{"formula": "Mg₂Cd₃Zn₃O₈", "sg": "P3m1", "case": "+1.2% uniaxial strain along [0001]", "xc": "PBE0@PBE", "calculated energy gap [eV]": 2.38}
{"formula": "LiBr", "sg": "P6₃/mmc", "xc": "HSE06@PBE", "calculated energy gap [eV]": 6.00, "experiment": "LiBr (Fm-3m): band gap = 7.9 eV"}
{"formula": "MgGeO₃", "sg": "C2/m", "case": "-3% biaxial strain in the (001) plane", "xc": "HSE06@PBE", "calculated energy gap [eV]": 4.74, "experiment": "unstrained MgGeO3 (Pbca): optical gap = 5.68 eV (polycrystal, 295 K, diffuse reflectance)"}
{"formula": "HfZr₂TiO₈", "sg": "Pm", "xc": "PBEsol+U", "calculated energy gap [eV]": 3.16}
{"formula": "Ta₂Ga₃", "sg": "P4/m", "xc": "PW91", "calculated energy gap [eV]": 0.00}
{"formula": "Cd₅Ga₃", "sg": "Pmmm", "xc": "DFT (PBEsol)", "calculated energy gap [eV]": 0.00}
{"formula": "MoW₂", "sg": "Fmmm", "case": "on the lattice of TaW2", "xc": "DFT (PBEsol)", "calculated energy gap [eV]": 0.00}
{"formula": "PbPdCo₂O₄", "sg": "P2/m", "xc": "RPBE", "calculated energy gap [eV]": 0.00}